Q: What does r²SCAN-L give for intermetallic Hf<sub>5</sub>Zn (P4/mmm)?
A: The theoretical bandgap energy is 0.0 eV.

Task: estimate the hybrid DFT (HSE06) result for the (010) intermetallic Sc<sub>3</sub>CoCu<sub>2</sub> surface (Cmmm) (13.4 Å thin film).
Answer: theoretical bandgap energy 0.0 eV

Task: estimate the hybrid DFT (HSE06) result for the (100) intermetallic La<sub>2</sub>Ir<sub>2</sub>Cu surface (Immm) (4.3 Å thin film).
Answer: theoretical bandgap energy 0.0 eV

Q: What does DFT-LDA give for MoNiB2 (P21/m)?
A: The theoretical bandgap energy is 0.0 eV.

Task: estimate the HSEsol+SOC result for Rb<sub>3</sub>OI (P6<sub>3</sub>/mmc).
Answer: theoretical bandgap energy 2.0 eV

Task: estimate the DFT (PBEsol) result for the (100) intermetallic Sr<sub>2</sub>Ca<sub>2</sub>Mg surface (I4/mmm) (8.3 Å thin film).
Answer: theoretical bandgap energy 0.0 eV

Task: estimate the mTASK result for the (110) surface of ScIrCoSn (F-43m) (8.9 Å film).
Answer: theoretical bandgap energy 0.0 eV

Task: estimate the BEEF-vdW result for Zr<sub>4</sub>Pd<sub>4</sub>Cu<sub>4</sub>Ga<sub>2</sub>AlIn (I-42m).
Answer: theoretical bandgap energy 0.0 eV

Task: estimate the HSEsol result for TiV5Pd3 (Fmm2).
Answer: theoretical bandgap energy 0.0 eV

Q: What does DFT-LDA give for a freestanding sheet of Pt<sub>3</sub>TeS<sub>4</sub>Se (R3) (2-layer slab)?
A: The theoretical bandgap energy is 0.5 eV.

Q: What does DFT (PBEsol) give for the (11-20) intermetallic LaIrZn surface (P-6m2) (6.5 Å thin film)?
A: The theoretical bandgap energy is 0.0 eV.

Task: estimate the HSE06+D3(BJ) result for SiBiTe<sub>3</sub> (P-31m).
Answer: theoretical bandgap energy 0.8 eV
Measurements on SiBiTe3 (R-3) find a band gap of 0.25 eV (infrared absorption edge).

Q: What does hybrid DFT (HSE06) give for the (100) CuIn<sub>2</sub>AsS<sub>2</sub> surface (I-4m2) (4.1 Å thin film)?
A: The theoretical bandgap energy is 1.8 eV.

Q: What does hybrid DFT (HSE06) give for a (100)-oriented slab of intermetallic Co<sub>3</sub>Pt<sub>2</sub>Ni<sub>4</sub> (thickness: approx. 11 Å, indexing: ordered cell, substitution: Ru for outermost Ni)?
A: The theoretical bandgap energy is 0.0 eV.

Task: estimate the HSE06+D3(BJ) result for the scandium hafnium telluride ScHf<sub>3</sub>Te<sub>8</sub> (C2/m).
Answer: theoretical bandgap energy 0.0 eV

Q: What does HSE03 give for the (110) facet of indium telluride In<sub>3</sub>Te (P4/mmm) (11.1 Å thin film)?
A: The theoretical bandgap energy is 0.0 eV.